- Ta11Cr (Cmmm), +2.4% biaxial strain in the (001) plane: r²SCAN density of states N(E) averaged over approximately E_F ± 0.4 eV 1.226 states/eV per atom, strain-induced change in total energy 13.66 meV atom⁻¹, direction-averaged in-plane stress σ_ip (positive for tension) 5.370 GPa
- Ru2B3 (P6_3/mmc, hexagonal), +2% biaxial strain in the (11-20) plane, other dimensions held: PET-MAD-S 1.6 (machine-learned potential) strain-induced change in total energy 17.28 meV atom⁻¹, direction-averaged in-plane stress σ_ip (positive for tension) 14.17 GPa
- Al5InN6 (P3m1, trigonal), -2% biaxial strain in the (0001) plane: HSE06@PBE calculated band gap E_g 2.4 eV
- ZnPb3O4 (Amm2): HSE06 (remark: doubtful: two programs disagree under PBEsol) average volume per atom 20 Å³ per atom
- ordered K0.5Na0.5Sr0.5Ca0.5Cl3 (R3, rhombohedral): PBEsol+D3(BJ) (remark: doubtful: it includes the strain energy of another functional's geometry) formation energy per atom -2.5 eV atom⁻¹
- ZrTiPd2Cu2Al2 (P-4m2), +2.25% uniaxial strain along [001]: HSE06 density of states N(E) averaged over approximately E_F ± 0.2 eV 0.290 states/eV per atom
- Ni2Cu5Co (I4/mmm, tetragonal): GGA-PBEsol polycrystalline shear wave velocity 2.690 km/s, Debye characteristic temperature from elastic data 405.0 K
- Pd12Mn3Zr (P4/mmm, tetragonal): SevenNet-0 (machine-learned potential) bulk modulus B 122 GPa
- TaGeW2Si2 (Amm2, orthorhombic), at 20 GPa: HSE06 average volume per atom 14 Å³ per atom
- NiLaO6I (P312, trigonal): HSE06 bulk modulus B 135 GPa
- Ge2H12B2N2 (P2_1/c, monoclinic), at 4 GPa: r²SCAN+rVV10 electron band mass 0.56 m₀
- AlB2-type chromium diboride: GGA-PBEsol average volume per atom 7 Å³ per atom [lab value: volume 7.82 Å³/atom (diffraction)]